DFT results

compound	space group	system	functional	theoretical smallest direct gap [eV]	experiment
monoclinic Ga₂In₂AsSb₃	Cm	+1% biaxial strain in the (001) plane	PBE0	0.873	-
monoclinic AlGa₂BAs₄	Pm	+1.5% uniaxial strain along [100]	PBEsol0	1.967	-
Hf3Se5Te	-	sheet	PBE	0.353	-
tetragonal SnHf₃O₈	I-42m	-	revPBE	3.342	-
HfZrO4	I41/a	+1.6% uniaxial strain along [001]	optB88-vdW	4.461	-
trigonal ZnCdSSe	P3m1	at 4 GPa	HSE06@PBE	1.651	Cd0.5Zn0.5S0.5Se0.5 (wurtzite, P63mc): band gap 2.45 eV (film, 300 K, optical transmission)
rhombohedral CaBaF₂Cl₂	R-3m	at 2 GPa	GLLB-SC	7.432	-
tetragonal SnSi₉	I-4m2	on the lattice of GeSi9	LAK	0.703	-